Simulation summary

According to PBE+D3(BJ), W3MoTe8 in Pm (at 2 GPa) has a density of states within about 0.4 eV of the Fermi energy of 0.314 states/eV per atom. According to r2SCAN, In$_3$B$_3$P$_5$As in No. 156 has a density of states within about 0.4 eV of the Fermi energy of 0.089 states/eV per atom. According to PBE, PtNi3Si8 in P4/mmm has a density of states within about 0.4 eV of the Fermi energy of 0.299 states/eV per atom. According to PBE, Ta$_3$ZrSi$_8$ in No. 38 has a density of states within about 0.4 eV of the Fermi energy of 0.422 states/eV per atom. At the r2SCAN level, Al$_2$RuB$_6$ in No. 166 (ordered R$\bar{3}$m structure with 42% unlike-atom pairs) shows a density of states within about 0.4 eV of the Fermi energy of 0.271 states/eV per atom and an energy relative to the R$\bar{3}$m ordering with 67% unlike pairs of -17.39 meV/atom. According to r2SCAN, SnTi$_5$N$_6$ in No. 12 (+1.5% isotropic strain within the (001) plane) has a density of states within about 0.4 eV of the Fermi energy of 0.484 states/eV per atom. At the RPBE level, Be2NiZnAl2 in Pm (at 12 GPa) shows a density of states within about 0.4 eV of the Fermi energy of 0.299 states/eV per atom. At the optB88-vdW level, ordered Hf$_{0.5}$Zr$_{0.5}$Ta$_{1.5}$Nb$_{0.5}$C$_3$ in No. 8 (+0.75% [001] uniaxial strain) shows a density of states within about 0.4 eV of the Fermi energy of 0.303 states/eV per atom. At the RPBE level, Cr2SeTe in Amm2 shows a density of states within about 0.4 eV of the Fermi energy of 0.646 states/eV per atom and a largest single-site spin moment (m$_{max}$) of 3.400 Bohr magnetons. According to PBEsol, Co$_3$MnNb$_2$ in No. 194 has a density of states within about 0.4 eV of the Fermi energy of 1.299 states/eV per atom, a spin polarization around the Fermi energy of 4.18 % and a largest single-site spin moment (m$_{max}$) of 0.946 Bohr magnetons. According to LDA, kagome Sn$_6$Mn$_6$Lu in No. 191 has a density of states within about 0.4 eV of the Fermi energy of 0.674 states/eV per atom, a spin polarization around the Fermi energy of -8.11 % and a largest single-site spin moment (m$_{max}$) of 2.173 Bohr magnetons. As measured, it has an ordered moment of 2.14 μB (for Mn, 2 K, neutron diffraction). According to PBE, Ru$_6$ZrSrSi$_4$ in No. 191 (at 8 GPa) has a density of states within about 0.4 eV of the Fermi energy of 0.807 states/eV per atom.